Q: What does DFT (PBEsol) give for beta-quartz GeO2 (P6222)?
A: The calculated band-gap energy is 3.2 eV.
In experiments on GeO2 (rutile, P42/mnm), the band gap is 4.68 eV (10 K, optical absorption).

Task: estimate the DFT (PBE) result for rock-salt strontium sulfide.
Answer: calculated band-gap energy 2.5 eV
As measured, it has a band gap of 4.3 eV (face-centred cubic).

Task: estimate the revPBE result for AuPbO2 (P63/mmc, #194).
Answer: calculated band-gap energy 0.0 eV

Q: What does optB88-vdW give for Ca2BiTaO6 (I4/m, #87) (at 8 GPa)?
A: The calculated band-gap energy is 2.3 eV.

Q: What does hybrid DFT (HSE06) give for Li12Au4SO11 (Amm2)?
A: The calculated band-gap energy is 2.9 eV.

Task: estimate the HSE06@PBE result for TlSe-type thallium indium disulfide (+3% shear strain between [001] and [100]).
Answer: calculated band-gap energy 1.4 eV
When unstrained TlInS2 (C2/c) is measured, the band gap is 2.2 eV (indirect).

Task: estimate the HSE06@PBE result for Ge3N4 (germanium nitride) (P31c, #159) (+1% uniaxial strain along [0001]).
Answer: calculated band-gap energy 3.4 eV

Task: estimate the r2SCAN+rVV10 result for WSeTe (Pm, #6).
Answer: calculated band-gap energy 0.0 eV

Task: estimate the DFT (PBEsol) result for YSc2AlN4 (I4/mmm, #139).
Answer: calculated band-gap energy 0.3 eV

Q: What does DFT (r2SCAN) give for Hg4Ga4SSe7 (P3m1, #156) (at 2 GPa)?
A: The calculated band-gap energy is 0.0 eV.

Task: estimate the PBE+D3(BJ) result for ordered Sn0.5Ge0.5S2 (P2/m, #10) (+2.25% shear strain between [010] and [001]).
Answer: calculated band-gap energy 0.8 eV

Q: What does DFT (PBE) give for Y3NbO7 (Cmcm, #63)?
A: The calculated band-gap energy is 2.9 eV.

Task: estimate the r2SCAN0 result for Al2SbAs (P-4m2).
Answer: calculated band-gap energy 2.2 eV

Q: What does GW (G₀W₀@LDA) give for rock-salt BaS (Fm-3m) (at 2 GPa)?
A: The calculated band-gap energy is 3.6 eV.
In the lab, BaS (NaCl type, Fm-3m) at ambient pressure shows a band gap of 3.81 eV (single crystal, 2 K, indirect, X conduction band to Gamma valence band).

Q: What does hybrid DFT (HSE06) give for HfSi5C6 (P3m1, #156)?
A: The calculated band-gap energy is 1.8 eV.

Task: estimate the GW (G₀W₀@LDA) result for HfSnS4 (P3m1).
Answer: calculated band-gap energy 2.0 eV